DFT results

ZnCd3MgTe5 [No. 160]; PBEsol; K0 41 GPa
InMn2Ge [No. 123]; AM05; total magnetic moment per atom 0.94 Bohr magnetons per atom
MgPbSSe [No. 115]; GW (G₀W₀@r2SCAN); computed minimum direct band gap 1.785 eV
Hf3STe3Se2 [No. 1]; LDA; N(E) within ~0.2 eV of EF 0.166 states/eV per atom
WNb3 [No. 225]; LDA; lowest Γ-point phonon frequency excluding acoustic modes (imaginary reported as negative) 168.1 cm^-1
MgCd2SeTe2 [No. 156]; PET-OMAD-S (machine-learned potential); lowest Γ-point phonon frequency excluding acoustic modes (imaginary reported as negative) 26.68 cm^-1; directionally averaged lattice thermal conductivity κL at 300 K 4.042 W/mK; basal-plane (⊥ c) lattice thermal conductivity at T = 300 K 4.439 W/mK; c-axis phonon thermal conductivity κph at T = 300 K 3.249 W/mK; isotopically pure lattice thermal conductivity κ_pure at 300 K, averaged over x, y and z 4.107 W/mK
BeAg2I4 [I-42m]; PET-MAD-S 1.6 (machine-learned potential); K0 15 GPa
Zn2WTi3 [No. 123], same cell size and shape as Ti3WAl2; HISS; N(E) within ~0.2 eV of EF 0.536 states/eV per atom
Hg2Cd2Se3Te [P-4m2]; LDA; arithmetic mean of the Voigt and Reuss shear moduli 15.01 GPa; aggregate Young's modulus Y (VRH) 41.27 GPa; stiffness matrix element C11 80.11 GPa; stiffness matrix element C12 36.54 GPa; stiffness matrix element C13 48.75 GPa; stiffness matrix element C33 64.51 GPa
MgCd4SeTe4 [No. 160]; PBEsol+D3(BJ) (remark: doubtful: it includes the strain energy of another functional's geometry); formation enthalpy -0.38 eV atom⁻¹
TiV2C2 [R-3m]; PBEsol; N(E) within ~0.2 eV of EF 0.352 states/eV per atom; arithmetic mean of the Voigt and Reuss shear moduli 140.5 GPa; aggregate Young's modulus Y (VRH) 352.3 GPa; stiffness matrix element C11 459.5 GPa; stiffness matrix element C12 118.8 GPa; stiffness matrix element C13 131.0 GPa
InCuRhMg [No. 47]; r2SCAN+SOC; V/N 15.7 Å³/atom
CuFr2F5 [No. 123]; PBEsol; N(E) within ~0.2 eV of EF 0.471 states/eV per atom; spin polarisation near the Fermi level 80.27 %; highest spin magnetic moment among all atomic sites 0.525 μB
In4Rh3 [No. 166]; r²SCAN; formation enthalpy -0.49 eV atom⁻¹
AlTi3C [No. 221], ε_biax = +1.2% in the (001) plane; HSE03; computed electronic band gap 0.00 eV
Zr2N [No. 164]; BEEF-vdW; formation enthalpy -1.16 eV atom⁻¹
B2NP [P-4m2], +1% biaxial strain in the (001) plane; rSCAN; computed electronic band gap 0.71 eV
famatinite Cu3SbS4 [I-42m]; r²SCAN; V/N 19.4 Å³/atom; vs experimental value: volume = 19.49 Å³/atom (diffraction)
ZnHgCd2Te4 [No. 115]; PET-OMAD-S (machine-learned potential); K0 42 GPa
PtSn2Se5S [No. 8]; rVV10; V/N 25.2 Å³/atom
Sr4SbTe2Cl [No. 139], ε_biax = -2.4% in the (100) plane; TM; computed electronic band gap 0.87 eV
LiNbO3-type ZnGeO3 [R3c], +3.6% shear strain between [1-100] and [11-20]; r²SCAN; computed electronic band gap 2.41 eV
M'-type TaYO4; HSEsol+SOC; computed electronic band gap 5.68 eV; vs experimental value: optical gap = 5.1 eV (at an unstated temperature, from absorption and luminescence, on a powder)
Hg3MgS2Te2 [No. 6]; SevenNet-l3i5 (machine-learned potential); lowest Γ-point phonon frequency excluding acoustic modes (imaginary reported as negative) 12.66 cm^-1
In3AlO4Cl4 [No. 42]; r2SCAN+D3(BJ); V/N 18.3 Å³/atom
Al3CoMg2 [No. 194]; EAM (force field); V/N 17.4 Å³/atom
WMo3O12 [No. 1], ε_biax = +3% in the (001) plane; r²SCAN (remark: doubtful: two programs disagree under PBEsol); maximum first-shell bond length around tungsten 2.112 Å; out-of-plane strain ε⊥ for the (001) orientation -3.884 %
MgCa2PAs [No. 36]; PBEsol; lowest Γ-point phonon frequency excluding acoustic modes (imaginary reported as negative) 95.27 cm^-1; mean clamped-ion dielectric constant 8.764; directionally averaged long-wavelength refractive index 2.961
Ra2AsI [No. 166]; r2SCAN+D3(BJ) (remark: doubtful); orientationally averaged effective hole mass (harmonic average) 1.377 m_0
VB2 [No. 166], same cell size and shape as WB2; PBEsol+DMFT; maximum dynamically screened moment of a d shell in the paramagnetic state 0.262 μB; largest unscreened (instantaneous) d-shell local moment 1.805 μB; quasiparticle mass enhancement 1.291
CdLaZnIn2 [I4mm]; SevenNet-0 (machine-learned potential); K0 56 GPa
ZnPd3O6 [No. 65]; r²SCAN; lowest Γ-point phonon frequency excluding acoustic modes (imaginary reported as negative) 92.03 cm^-1; directionally averaged lattice thermal conductivity κL at 300 K 16.16 W/mK; isotopically pure lattice thermal conductivity κ_pure at 300 K, averaged over x, y and z 16.71 W/mK